{"formula": "Zr2VN3", "sg": "C2/m", "xc": "r2SCAN", "N(E) within ~0.4 eV of E_F [states/eV per atom]": 0.263, "highest spin moment of any atom [μB]": 2.039}
{"formula": "HfZr2N3", "sg": "P-3m1", "case": "+1.2% [11-20] uniaxial strain", "xc": "r2SCAN", "calculated E_g [eV]": 0.00}
{"formula": "MnCo3", "sg": "P4/mmm", "xc": "PBEsol", "remark": "without LO-TO splitting", "top zone-centre optical mode [1/cm]": 267}
{"formula": "BaAlSiH", "sg": "P3m1", "case": "+2% biaxial strain in the (10-10) plane", "xc": "GW (G0W0@PBE)", "remark": "doubtful: the step to a band edge, which was taken from another method's bands, may not hold here", "calculated direct band gap [eV]": 1.505}
{"formula": "full-Heusler TiCo2Sn", "case": "-1% [110] uniaxial strain", "xc": "PBEsol", "remark": "doubtful", "N(E) within ~0.2 eV of E_F [states/eV per atom]": 0.424, "spin polarisation of the electronic states near the Fermi level [%]": 33.46}
{"formula": "LaGa2Al2", "sg": "I4/mmm", "xc": "SevenNet-0 (machine-learned potential)", "average volume per atom [A^3/atom]": 20.6}
{"formula": "NiO", "case": "sheet", "xc": "PET-OMat-S (machine-learned potential)", "softest optical mode frequency at q = 0 (negative if unstable) [1/cm]": 263.8}
{"formula": "V6CN2", "sg": "P312", "xc": "LDA", "average volume per atom [A^3/atom]": 10.1}
{"formula": "NiS", "sg": "Fm-3m", "case": "+0.5% (001) biaxial strain", "xc": "r2SCAN", "average volume per atom [A^3/atom]": 13.1, "observed": "unstrained NiS (R3m): volume 13.96 Å³/atom (diffraction)"}
{"formula": "TiVO4", "sg": "Pnc2", "case": "-2% [001] uniaxial strain", "xc": "PET-OMat-S (machine-learned potential)", "energy relative to the unstrained structure [meV atom⁻¹]": 2.654, "σ_uniaxial (tensile > 0) [GPa]": -4.155}
{"formula": "B2NP", "sg": "Cm", "case": "-0.75% biaxial strain in the (001) plane", "xc": "HSE06@PBE", "calculated direct band gap [eV]": 2.000}
{"formula": "Ge4S2SeTe", "sg": "Pm", "case": "+2% [100] uniaxial strain", "xc": "HSE06@PBE", "calculated E_g [eV]": 1.09}
{"formula": "cubic CsPbCl3", "xc": "LDA", "average volume per atom [A^3/atom]": 33.5, "observed": "volume 35.22 Å³/atom (diffraction)"}
{"formula": "SiGe", "sg": "P3m1", "xc": "GFN1-xTB (tight binding)", "average volume per atom [A^3/atom]": 23.2}
{"formula": "Al3V3N8", "sg": "P-6", "case": "with the lattice vectors of Ga3V3N8", "xc": "PBEsol", "N(E) within ~0.4 eV of E_F [states/eV per atom]": 0.169}
{"formula": "o-Fe3B", "xc": "r2SCAN", "net magnetization [Bohr magnetons per atom]": 1.79}
{"formula": "In5AlP6", "sg": "Pm", "xc": "PBE", "harmonic mean of the directional hole effective masses [m0]": 0.155}
{"formula": "Ni", "xc": "PBEsol", "bulk modulus [GPa]": 228, "observed": "bulk modulus 186 GPa (fcc)"}
{"formula": "2H-CrSe2", "xc": "LDA", "remark": "doubtful: it includes the strain energy of another functional's geometry", "ΔE vs. 1T structure [meV atom⁻¹]": -149.6}
{"formula": "Zn2SO4", "sg": "P2/c", "xc": "SevenNet-l3i5 (machine-learned potential)", "average volume per atom [A^3/atom]": 15.2}
{"formula": "Sn2Ti2SSe7", "sg": "P3m1", "xc": "rev-vdW-DF2", "remark": "doubtful", "cell length c [Å]": 24.18}
{"formula": "MgSO4", "sg": "I-4", "xc": "PBEsol", "m_e* [m0]": 0.60}
{"formula": "ilmenite-type MgSnO3", "xc": "PBE", "calculated direct band gap [eV]": 2.786}
{"formula": "Ac2ZnSn", "sg": "Fm-3m", "case": "-1% (001) biaxial strain", "xc": "PBEsol", "softest optical mode frequency at q = 0 (negative if unstable) [1/cm]": 85.42}
{"formula": "BaGeO3", "sg": "Amm2", "case": "with the lattice vectors of BaSiO3", "xc": "GW (G0W0@PBEsol)", "calculated E_g [eV]": 4.08}
{"formula": "cubic perovskite CaFeO3", "sg": "Pm-3m", "xc": "PBEsol", "N(E) within ~0.2 eV of E_F [states/eV per atom]": 0.225, "spin polarisation of the electronic states near the Fermi level [%]": -33.71, "highest spin moment of any atom [μB]": 2.746, "observed": "CaFeO3 (Pnma): ordered moment 3.5 μB (for Fe, the larger of two Fe moments, in a spiral model, at 15 K, by neutron diffraction, on a powder)"}
{"formula": "FeO", "sg": "Fm-3m", "case": "+4.5% uniaxial strain along [111]", "xc": "LDA", "net magnetization [Bohr magnetons per atom]": 1.95}
{"formula": "Mn3AlC", "sg": "Pm-3m", "case": "-2.4% [110] uniaxial strain", "xc": "rSCAN", "net magnetization [Bohr magnetons per atom]": 1.34, "observed": "unstrained Mn3AlC (cubic perovskite, Pm-3m): saturation moment per atom 0.75 μB"}
{"formula": "AgCu3O2", "sg": "R-3m", "xc": "HSE06+D3(BJ)", "calculated direct band gap [eV]": 1.979}
{"formula": "FeCoPd2", "sg": "I-4m2", "xc": "AM05", "net magnetization [Bohr magnetons per atom]": 1.36}
{"formula": "Mo2SSe2Te", "sg": "P3m1", "case": "[0001] axis strained by -2.25%, remaining dimensions unchanged", "xc": "B3LYP", "calculated direct band gap [eV]": 1.630}
{"formula": "ZrGeO4", "sg": "I-4m2", "case": "at a pressure of 2 GPa", "xc": "r2SCAN", "calculated direct band gap [eV]": 4.025}